zinc-blende gallium phosphide (F-43m), using the r²SCAN-relaxed structure | PBE0 | theoretical band gap: 2.93 eV; vs measured: band gap = 2.26 eV (cubic, 300 K)
Mn2ZnAs2 (P-3m1), using the r²SCAN-relaxed structure | r²SCANh | theoretical band gap: 1.15 eV
pyrochlore silver antimonate | AM05 | theoretical band gap: 0.25 eV; vs measured: optical gap = 2.3 eV (at room temperature, by spectroscopic ellipsometry, on a polished pressed pellet)
rhombohedral bismuth triiodide | r²SCAN0 | theoretical band gap: 4.03 eV; vs measured: band gap = 1.7 eV
cubic perovskite rubidium calcium fluoride | BEEF-vdW | theoretical band gap: 6.60 eV; vs measured: band gap = 10.8 eV (perovskite, impurity luminescence excitation spectrum)
CdSiP2 (I-42d) | SCAN | theoretical band gap: 1.61 eV; vs measured: band gap = 2.2 eV
Bi2Ge3O9 (P6_3/m) | LDA | theoretical band gap: 2.97 eV
PbBiO2Cl (Cmcm), using the r²SCAN-relaxed structure | QSGW | theoretical band gap: 4.34 eV; vs measured: optical gap = 2.45 eV (at an unstated temperature, by diffuse reflectance, on a powder)
K2Sn2S5 (C2/c), cell and ions relaxed in r2SCAN+rVV10 | r²SCANh | theoretical band gap: 2.45 eV; vs measured: band gap = 2.36 eV (monoclinic)
ZnB12O14(OH)10 (P2_1/c), cell and ions relaxed in r2SCAN+rVV10 | HSE06 | theoretical band gap: 7.94 eV
CdSc2S4 (Fd-3m), on the r2SCAN structure | an optimally tuned hybrid with spin-orbit coupling | theoretical band gap: 2.41 eV; vs measured: optical gap = 2.3 eV (spinel, optical absorption)
wolframite indium tantalate (P2/c), using the r²SCAN-relaxed structure | G₀W₀@r²SCAN | theoretical band gap: 5.71 eV
spinel sodium tungstate | r²SCANh | theoretical band gap: 6.67 eV
ε-tellurium tetraiodide | HSE06, corrected for spin-orbit coupling | theoretical band gap: 2.30 eV
PbVO3Cl (Pnma), cell and ions relaxed in r2SCAN+rVV10 | B3LYP | theoretical band gap: 3.50 eV; vs measured: band gap = 2.25 eV (powder, diffuse reflectance)
wolframite-type iron tungstate, structure optimized with r2SCAN+U | PBE0 | theoretical band gap: 3.06 eV